formula; space group; case; functional; remark; result; lab value
Sr₂La₂CuW₂O₁₂; R3̄m; -; PBEsol+DMFT; -; "largest lasting magnetic moment of any d shell in the paramagnetic regime 0.891 μ_B; maximum equal-time d-shell moment 0.961 μ_B"; -
SrCuSBr; P4/nmm; -; PBEsol; doubtful: the gap is so narrow that the bands may be inverted; effective mass of electrons 0.35 m₀; -
AgLiAl₂Te₄; I4̄; -; AM05; -; calculated direct band gap 1.895 eV; -
CsGaSe₃; Cc; +4.5% shear strain between [100] and [010]; HSE06; -; calculated electronic band gap 2.84 eV; unstrained CsGaSe3 (monoclinic, one-dimensional chains with diselenide units, P21/c): band gap = 2.17 eV (powder, UV/vis diffuse reflectance)